Calculated properties

NaLiS<sub>2</sub> (space group P6<sub>3</sub>/mmc); revTPSS; harmonic average of the effective mass of holes over crystal directions 0.790 m_e
CdHg<sub>2</sub>Zn<sub>2</sub>S<sub>5</sub> (space group Imm2); PBE; volume 23.8 Å³ per atom
Ga<sub>4</sub>P<sub>3</sub>As (space group Amm2); GW (G₀W₀@PBEsol); calculated direct gap E<sub>g</sub>,dir 1.828 eV
BaSrInTaO6 (space group F-43m); SevenNet-l3i5 (machine-learned potential) (remark: without LO-TO splitting); top zone-centre optical mode 813 cm-1
face-centered cubic nickel; r²SCAN; bulk modulus K 218 GPa [experimental value: bulk modulus = 188 GPa (fcc, 0 K)]
HfGeO4 (space group I41/a), at 5 GPa; PBEsol (remark: doubtful); harmonic average of the effective mass of holes over crystal directions 3.852 m_e
RuBC (space group P-6m2), same cell size and shape as CoBC; PBEsol; calculated energy band gap 0.00 eV
β-quartz germania; PBEsol; volume 16.4 Å³ per atom [experimental value: GeO2 (P42/mnm): volume = 9.26 Å³/atom (diffraction)]
B1 lead selenide, [110] axis strained by +3%, remaining dimensions unchanged; rev-vdW-DF2 (remark: without LO-TO splitting); top zone-centre optical mode 47 cm-1 [experimental value: unstrained PbSe (NaCl type, Fm-3m): zone-centre TO phonon = 44 cm⁻¹ (77 K)]
GaAl2BN4 (space group Cm); SevenNet-l3i5 (machine-learned potential); volume 9.7 Å³ per atom
PZT 50/50 (Pb<sub>2</sub>ZrTiO<sub>6</sub>) (space group P4mm), under biaxial strain of -2.4% in the (001) plane; r2SCAN+rVV10; calculated direct gap E<sub>g</sub>,dir 2.851 eV
BaMg<sub>2</sub>Bi<sub>2</sub> (space group P-3m1), under biaxial strain of -1.5% in the (0001) plane; r2SCAN+rVV10; volume 33.2 Å³ per atom [experimental value: unstrained BaMg2Bi2 (P-3m1): volume = 33.63 Å³/atom (diffraction)]